We ran PBE on NbMoB<sub>4</sub> (space group P6/mmm) and found that its DOS within ~0.4 eV of E<sub>F</sub> is 0.380 states/eV per atom.
When a (100)-oriented surface of YSc<sub>2</sub>InN<sub>4</sub> (space group I-4m2) (thickness t = 4.6 Å) is calculated with PBEsol, the mean nearest-neighbour (NN) spacing is 2.166 Å, the z<sub>max</sub> − z<sub>min</sub> of the slab's atomic positions is 2.684 Å and the minimum interatomic distance is 2.084 Å.
When a (11-20)-oriented surface of PbSnSSe (space group R3m) (thickness t = 8.5 Å) is calculated with PBE0@PBE, the valence band maximum below the vacuum level is 5.20 eV.
We ran r²SCAN+D3(BJ) on a sheet of In2Ga2SSe3 (space group Cm) (2 layers) (remark: doubtful) and found that its valence band maximum below the vacuum level is 6.22 eV.
We ran PBE+D3(BJ) on Zn<sub>P</sub><sup>0</sup> in ZnPS<sub>3</sub> (space group C2/m) (periodic cell with 30 atoms) and found that its total magnetic moment per cell is 0.986 μB and its max. atomic spin moment m<sub>s</sub> is 0.112 μB.
When ordered Ta<sub>0.5</sub>Nb<sub>0.5</sub>C (space group R-3m) is calculated with PBEsol, the DOS within ~0.2 eV of E<sub>F</sub> is 0.334 states/eV per atom and the average Fermi velocity is 7.442 10⁵ m/s.
We ran PBE on ordered Ge<sub>1.5</sub>Si<sub>1.5</sub>N<sub>4</sub> (space group Cc) and found that its isotropic shear modulus μ (Hill approximation) is 107.9 GPa and its VRH-averaged elastic modulus E is 272.3 GPa.
We ran PBE on a (001)-oriented surface of K2NiF4-type Ba<sub>2</sub>SnO<sub>4</sub> (thickness t = 6.6 Å) and found that its valence band maximum below the vacuum level is 3.14 eV.
We ran PET-MAD-S 1.6 (machine-learned potential) on H<sub>i</sub><sup>0</sup> in TaW<sub>3</sub>Si<sub>8</sub> (space group C2/m) (36-atom host supercell, chemical potentials taken from the elemental phases) and found that its ΔE<sub>f</sub> is 0.86 eV.
We ran LDA on a thin film exposing the (001) face of PaC<sub>2</sub> (t ≈ 9 Å, outermost C atoms replaced with Si) (remark: doubtful) and found that its DOS within ~0.2 eV of E<sub>F</sub> is 0.505 states/eV per atom.
When Te<sub>Se</sub> (next to 3 In) in In<sub>3</sub>GaSe<sub>2</sub>S<sub>2</sub> (space group R3m) (1 out of 8) is calculated with r²SCAN+D4 (remark: doubtful: it includes the strain energy of another functional's geometry), the substitutional energy is 0.70 eV.
When an isolated sheet of 1T-SnS<sub>2</sub> (1L) is calculated with PBE+D3(BJ), the valence band maximum below the vacuum level is 6.75 eV. In the lab, SnS2 (P-3m1) shows an ionisation energy of 6.44 eV (single crystal, 300 K, slight surface contamination, possible band bending, XPS).
We ran r²SCAN on a (001)-oriented surface of B20 CrSi (thickness t = 4.5 Å) (remark: doubtful) and found that its DOS within ~0.2 eV of E<sub>F</sub> is 0.482 states/eV per atom.
We ran WC on perovskite-type RbNbO<sub>3</sub> (space group Amm2) and found that its calculated max. energy gap near E<sub>F</sub> is 2.243 eV and its calculated energy gap between occupied and unoccupied states is 2.243 eV.
When the (11-20) surface of GaAlO3 (space group R3c) (9.8 Å film) is calculated with PBE+D3, the conduction band minimum below the vacuum level is 4.76 eV.
We ran PBEsol on a (10-10)-oriented surface of w-BN (space group P6<sub>3</sub>mc) (thickness t = 8.8 Å) and found that its calculated smallest direct gap is 4.605 eV. In experiments on BN (hexagonal (layered), P63/mmc), the smallest direct gap is 6.42 eV (film, 300 K, photocurrent excitation spectroscopy).
We ran rev-vdW-DF2 on CrBr<sub>3</sub> (space group R-3) and found that its max. atomic spin moment m<sub>s</sub> is 2.905 μB. In experiments on it, the ordered moment is 2.83 μB (rhombohedral BiI3 type, for Cr, polarized neutron diffraction).
We ran SevenNet-0 (machine-learned potential) on a (110)-oriented surface of MgLiSn (space group F-43m) (thickness t = 4.5 Å) and found that its surface formation energy is 0.39 J/m2.
When an isolated sheet of NbMoSe<sub>4</sub> (space group Cm) (1L) is calculated with PBE+D3(BJ), the WF is 5.46 eV.
When Ga<sub>2</sub>NP (space group P3m1) (with -2% equibiaxial strain applied parallel to (0001)) is calculated with WC, the DOS within ~0.4 eV of E<sub>F</sub> is 0.083 states/eV per atom.
We ran rev-vdW-DF2 on In<sub>P</sub><sup>0</sup> in ordered Al<sub>0.75</sub>In<sub>0.25</sub>P (space group P-43m) (periodic cell with 32 atoms) (remark: doubtful: the moment doesn't fit the electron count, so bands are partly filled on this k-mesh) and found that its total magnetic moment per cell is 0.845 μB and its max. atomic spin moment m<sub>s</sub> is 0.134 μB.
We ran PBE+D3(BJ) on an isolated sheet of In<sub>2</sub>AlGaSe<sub>2</sub>Te<sub>2</sub> (space group Pm) (2L) and found that its energy of cleavage is 0.32 J/m2.
When a (100)-oriented surface of TiMoSi<sub>2</sub> (space group Pmn2<sub>1</sub>) (thickness t = 3.9 Å) is calculated with PBEsol, the WF is 4.51 eV.
We ran PBE0@PBE on MgZnO2 (space group R3m) and found that its calculated smallest direct gap is 4.086 eV. Experimentally, MgZnO2 (alloy, P63mc) has a band gap of 4.5 eV (film).